Calculated properties

CdZrAg (P63/mmc) was studied in PET-MAD-S 1.6 (machine-learned potential), where its enthalpy of formation equals -0.14 eV per atom.
ZrNbCGe (P-3m1) was studied in PBEsol, where its c33 equals 287.4 GPa, its c44 equals 144.6 GPa, its ν (Hill average) equals 0.257, its longitudinal sound speed in the polycrystalline material equals 6.558 km s⁻¹, its isotropic aggregate V_S equals 3.752 km s⁻¹ and its Debye temperature (elastic) equals 502.6 K.
Ti2Ge3C5 (P3m1) was studied in PBEsol, where its calculated minimum vertical band gap equals 1.483 eV.
GaB4As3PSb (No. 1) (-2.4% strain along the [100] axis, no transverse cell relaxation) was studied in r2SCAN, where its wavenumber of the lowest-lying optical phonon at the Brillouin zone centre (negative if imaginary) equals 151.8 cm-1, its one-third of the trace of the high-frequency dielectric tensor equals 10.45 and its orientationally averaged refractive index in the long-wavelength limit equals 3.232.
Ba2Mg2Bi2O (No. 194) was studied in PET-OMat-S (machine-learned potential), where its compression modulus equals 34 GPa.
BaSm2O3 (No. 164) was studied in PBEsol, where its isotropic aggregate V_S equals 2.756 km s⁻¹ and its Debye temperature (elastic) equals 357.1 K.
cubic antiperovskite Mg3NAs (under an applied pressure of 5 GPa) was studied in LAK, where its atomic volume equals 14.1 Å³/atom.
aluminum tetraoxycarbide (No. 36) (uniaxial strain ε = -1% along [010]) was studied in PBEsol (remark: without LO-TO splitting), where its highest phonon wavenumber at q = 0 (without LO–TO splitting) equals 895 cm-1.
Within LDA, VNi5 (No. 216) is found to have an atomic volume of 10.7 Å³/atom.
tungsten monohydride (No. 194) (biaxial ε_∥ = -1.5%, (0001) plane) was studied in HSE06 (remark: without LO-TO splitting), where its highest phonon wavenumber at q = 0 (without LO–TO splitting) equals 1090 cm-1.
Within PET-MAD-S 1.6 (machine-learned potential), Li2HgSiSe2Te2 (No. 42) (under +3.6% shear between [010] and [100]) is found to have a wavenumber of the lowest-lying optical phonon at the Brillouin zone centre (negative if imaginary) of 26.82 cm-1.
Within PBEsol+D3(BJ), copper aluminum telluride (No. 6) (under an applied pressure of 0.5 GPa) is found to have a calculated band gap of 0.60 eV. Measurements on CuAlTe2 (I-42d) at ambient pressure find a band gap of 2.18 eV (single crystal, 80 K, absorption edge from transmission and reflection).
Mg2ZnN2 (No. 12) was studied in LDA, where its conduction-band effective mass equals 0.17 m0.
Within PBEsol, YNiSiN (P4/nmm) is found to have a ρ(300 K) of 24.8 μΩ-cm.
Within PET-MAD-S 1.6+D3(BJ) (machine-learned potential), lithium aluminum disulfide (No. 115) is found to have a compression modulus of 53 GPa.
Within r2SCAN, rocksalt thorium mononitride is found to have a density of electronic states g(E) within roughly 0.2 eV on either side of the Fermi level of 0.475 states/eV per atom, an avg. Fermi velocity v_F of 7.289 10⁵ m/s, a G_Hill of 90.87 GPa, a Young's modulus E in the Hill approximation of 234.6 GPa, a c11 of 340.1 GPa and a c12 of 110.6 GPa.